| Crystal | Symmetry | System | Theory | Remark | Result | lab value |
|---|---|---|---|---|---|---|
| Mg2CdTe3 | Cc | - | r²SCAN | - | mass per unit volume 4.394 g/cc; mean NN distance 2.804 angstrom; a 7.954 angstrom; lattice parameter b 13.78 angstrom; c-axis lattice parameter 7.961 angstrom; β angle of the conventional unit cell 109.5 deg | - |
| NaFeI4 | I-4 | - | HSE | not the ground state | magnetization M 0.8 μB/atom | - |
| Si2TiS3Se3 | P3m1 | - | SCAN | doubtful: it includes the strain energy of another functional's geometry | enthalpy of formation -0.8 eV/atom | - |
| Ga4MgSr | P6/mmm | - | r²SCAN+SOC | - | V/N 21 Å3/atom | - |
| ZnAgSc2 | P4/mmm | - | vdW-DF3-opt1 | - | electronic density of states near the Fermi level (within about 0.2 eV) 0.835 states/eV per atom; mean carrier speed at the Fermi energy 2.610 10⁵ m/s | - |
| Ni2Co2Ru | R-3m | -0.8% isotropic strain within the (0001) plane | MACE-MPA-0 (machine-learned potential) | - | strain energy 2.471 meV atom⁻¹; mean biaxial stress (tension positive) -4.282 GPa | - |
| MgCN2 | R-3m | - | LDA | - | calculated Eg 3.6 eV | - |
| La3NOS2 | C2/m | - | DD-RSH-CAM | - | calculated Eg 3.4 eV | - |
| L12 TiPt3 | Pm-3m | at 12 GPa | LDA | - | minimum optical phonon frequency ω_min at the Γ point (imaginary modes negative) 119.7 cm⁻¹ | - |
| A15 IrNb3 | - | +0.5% isotropic strain within the (001) plane | HSE | - | V/N 17 Å3/atom | unstrained IrNb3 (Pm-3n): volume = 16.92 Å³/atom (diffraction) |
| ordered In0.5Al2.5As2Bi | P3m1 | - | PET-OMAD-S (machine-learned potential) | - | c44 20.31 GPa; ν (Hill average) 0.318; polycrystalline longitudinal elastic wave velocity vl 4.059 km s⁻¹; transverse sound velocity vt of the polycrystalline aggregate 2.097 km s⁻¹; Debye characteristic temperature from elastic data 234.9 K | - |
| AlScCl6 | C2 | constrained to the YAlCl6 lattice | optB88-vdW | - | minimum optical phonon frequency ω_min at the Γ point (imaginary modes negative) 83.06 cm⁻¹ | - |